DFT results

At the MACE-MPA-0 (machine-learned potential) level, Ni2GeSi (space group Pmn21) shows a bulk modulus B of 148 GPa.

According to PBE, indium(III) phosphide has a bulk modulus B of 60 GPa. In experiments on it, the bulk modulus is 72.9 GPa.

According to PBEsol, Al₄ZrTiO₁₀ (space group Amm2) has a bulk modulus B of 181 GPa.

According to r2SCAN, beta-tin(IV) nitride has a bulk modulus B of 126 GPa. Experiment gives Sn3N4 (γ, spinel, Fd-3m) a bulk modulus of 149 GPa (equation of state).

According to MACE-MPA-0 (machine-learned potential), Ta12GaGe3 (space group Fm-3) has a bulk modulus B of 177 GPa.

At the MACE-MPA-0+D3(BJ) (machine-learned potential) level, In₃GaSe₄ (space group Cm) shows a bulk modulus B of 28 GPa.

According to SevenNet-0 (machine-learned potential), In₄GaSb₄As (space group Imm2) has a bulk modulus B of 38 GPa.

According to optB88-vdW, Bi₂ScSbS₃Te₃ (space group Cm) has a bulk modulus B of 31 GPa.

According to r2SCAN, Pt₅Rh₃ (space group I4/mmm) has a bulk modulus B of 276 GPa.

According to PBE, Ge3Si3N8 (space group P-6) has a bulk modulus B of 200 GPa.

According to PET-MAD-S 1.6 (machine-learned potential), HfTi₂N₃ (space group I4/mmm) has a bulk modulus B of 239 GPa.

At the rigid-ion Morse (force field) level, Al₄MgZnO₈ (space group F4̄3m) shows a bulk modulus B of 219 GPa.

At the MACE-MPA-0 (machine-learned potential) level, spinel zinc indate (space group Fd3̄m) shows a bulk modulus B of 135 GPa.

According to PBE, tiemannite (mercuric selenide) has a bulk modulus B of 43 GPa. Measurements on it find a bulk modulus of 51.66 GPa (ultrasonic elastic constants).

According to MACE-MPA-0+D3(BJ) (machine-learned potential), SnSiO₄ (space group I4₁md) has a bulk modulus B of 219 GPa.

According to PET-OMAD-S (machine-learned potential), Cd₂Hg₂ZnTe₅ (space group R3m) has a bulk modulus B of 42 GPa.

At the EAM (force field) level, CoCu (space group C2/m) shows a bulk modulus B of 140 GPa.

At the PBE level, Y2ScAlN4 (space group R3m) shows a bulk modulus B of 179 GPa.

At the MACE-MPA-0 (machine-learned potential) level, Y₃SbP₂ (space group Immm) shows a bulk modulus B of 78 GPa.

At the PET-OMat-S (machine-learned potential) level, Cu5Zn2 (space group C2/m) shows a bulk modulus B of 124 GPa.

At the MACE-MPA-0+D3(BJ) (machine-learned potential) level, ZrSnGe4Si2O16 (space group Cm) shows a bulk modulus B of 220 GPa.

According to PET-OMAD-S+D3(BJ) (machine-learned potential), Sn4S5Se3 (space group Pm) has a bulk modulus B of 42 GPa.

According to SevenNet-0 (machine-learned potential), HfZr₅Au₂Ag (space group Fmm2) has a bulk modulus B of 113 GPa.

According to PBEsol, InGa₃As₂Sb₂ (space group Cm) has a bulk modulus B of 56 GPa.

According to PBEsol, TiVGe₂Si₂ (space group F222) has a bulk modulus B of 153 GPa.

According to PBE, Sc₃CuRu₂ (space group P3̄m1) has a bulk modulus B of 125 GPa.

According to PBEsol, Ba₅Ta₂Nb₂O₁₅ (space group P3̄m1) has a bulk modulus B of 125 GPa.

According to PBE, W2MoN3 (space group P3m1) has a bulk modulus B of 284 GPa.

At the LDA level, antiperovskite Ca3SnO (space group Pm-3m) shows a bulk modulus B of 66 GPa.

At the PET-OMat-S (machine-learned potential) level, In₄GaAs₅ (space group Imm2) shows a bulk modulus B of 50 GPa.

At the SevenNet-0 (machine-learned potential) level, Pd₂GeSi (space group Pmn2₁) shows a bulk modulus B of 130 GPa.

According to PBEsol, ZnCdIn₄O₈ (space group F4̄3m) has a bulk modulus B of 144 GPa.